Simulation summary

Crystal & Symmetry & System & Functional & Remark & Result & experimental value \\
\hline
monoclinic HfMo2N6W3 & C2/m & biaxial ε_∥ = -3.6%, (001) plane & GGA-PBE & - & longest distance from Mo to its first shell of neighbours 2.244 Å; strain normal to the (001) plane 2.035 % & - \\
orthorhombic AgBiF4 & Cmmm & - & GGA-PBEsol & - & energy of formation -1.83 eV/atom & - \\
tetragonal FNiPSn & P4/mmm & under 8 GPa & LDA & - & density of states within about 0.2 eV of the Fermi level 0.954 states/eV per atom; mean Fermi velocity 2.411 10⁵ m/s; spin polarisation near the Fermi level -75.47 %; largest spin moment on one atom 0.624 μB & - \\
GaInAsBi & P3m1 & - & RPBE & - & volume 32.5 Å³/atom & - \\
NbWS2Se2 & P-6m2 & +2% biaxial strain in the (0001) plane & GFN1-xTB (tight binding) & - & density of states within about 0.2 eV of the Fermi level 0.799 states/eV per atom; energy relative to the unstrained cell 5.627 meV/atom; mean in-plane stress, positive in tension 2.661 GPa & - \\
orthorhombic Se8W3Zr & Pmm2 & -0.5% strain applied along the [001] axis & PBE+D3(BJ) & - & longest distance from Se to its first shell of neighbours 2.674 Å; mean transverse strain 0.090 % & - \\
Cs2Ru2Fe2O7 & P-1 & - & PBE+U & - & energy of formation -1.33 eV/atom & - \\
tetragonal O3S3Ti2Y2 & P-4m2 & - & GGA-PBE & - & density of states within about 0.2 eV of the Fermi level 0.502 states/eV per atom; spin polarisation near the Fermi level -11.99 %; largest spin moment on one atom 0.259 μB & - \\
orthorhombic ordered In0.2Ga0.8P & Imm2 & - & GFN1-xTB (tight binding) & - & volume 23.0 Å³/atom & - \\
γ-O7Si2Y2 & - & - & MACE-MPA-0 (machine-learned potential) & - & volume 13.3 Å³/atom & O7Si2Y2 (C2/m): volume 12.91 Å³/atom (100 K, diffraction) \\
hexagonal ordered W0.5Mo0.5Co3 & P-6m2 & -1% strain applied along the [0001] axis & GGA-PBE & - & lattice constant a 5.115 Å; lattice constant c 4.046 Å; density 11.47 g/cm³; mean distance to the nearest neighbour 2.492 Å; shortest distance from Mo to its first shell of neighbours 2.527 Å; longest distance from Mo to its first shell of neighbours 2.558 Å & - \\
trigonal ErH2K & P-3m1 & at the lattice parameters of KLaH2 & GGA-PBEsol & - & mean distance to the nearest neighbour 2.530 Å; mean distance from the Er site to its 6 nearest neighbours 2.293 Å & - \\
orthorhombic O5Ta2 & Pmmn & -1.5% strain applied along the [010] axis & HSE06@PBE & - & computed band gap 4.20 eV & unstrained O5Ta2 (phase not stated): band gap 3.9 eV \\
Ba2SrTi3O9 & P3m1 & - & GGA-PBE & - & hole mass (harmonic mean over directions) 1.407 m_e & - \\
anatase TiO2 & I41/amd & +3% biaxial strain in the (100) plane & GFN1-xTB (tight binding) & doubtful & mean electron mass 1.15 m_e & unstrained TiO2 (anatase, I41/amd): electron mass 1 m_e (single crystal) \\
tetragonal Al5CrCuW & P4/mmm & - & SevenNet-l3i5 (machine-learned potential) & - & volume 14.3 Å³/atom & - \\
rhombohedral AlCoO3 & R-3 & under 9 GPa & GGA-PBEsol & doubtful & mean electron mass 1.73 m_e & - \\
trigonal CdMgO3Zn & P3m1 & - & SevenNet-0 (machine-learned potential) & - & elastic constant C44 45.15 GPa; Poisson's ratio (Hill average) 0.352; longitudinal speed of sound in a polycrystal 6.041 km/s; transverse speed of sound in a polycrystal 2.886 km/s; elastic Debye temperature 432.7 K & - \\
BaPd2PSb & P4mm & +2% biaxial strain in the (001) plane & MACE-MPA-0 (machine-learned potential) & - & volume 23.7 Å³/atom & - \\
Ga2PAs & Pm & -1.2% biaxial strain in the (010) plane & LDA & - & mean electron mass 0.35 m_e & - \\
tetragonal CaO6Sn2Sr & P4/mmm & - & GGA-PBEsol & - & elastic constant C33 313.7 GPa; elastic constant C44 71.86 GPa; Poisson's ratio (Hill average) 0.266; longitudinal speed of sound in a polycrystal 6.912 km/s; transverse speed of sound in a polycrystal 3.901 km/s; elastic Debye temperature 546.4 K & - \\
rhombohedral CuLuO2 & R-3m & under 1.5 GPa & r²SCAN & - & lattice constant a 3.419 Å; lattice constant c 17.12 Å; density 7.778 g/cm³; mean distance to the nearest neighbour 1.921 Å; mean distance from the Lu site to its 6 nearest neighbours 2.229 Å & - \\
rhombohedral CoRh & R-3m & under 4 GPa & GGA-PBEsol & - & volume 12.1 Å³/atom & - \\
Sn3Ge5 & Pm & -0.5% biaxial strain in the (001) plane & r²SCAN & - & longest distance from Sn to its first shell of neighbours 2.732 Å; strain normal to the (001) plane 0.236 % & - \\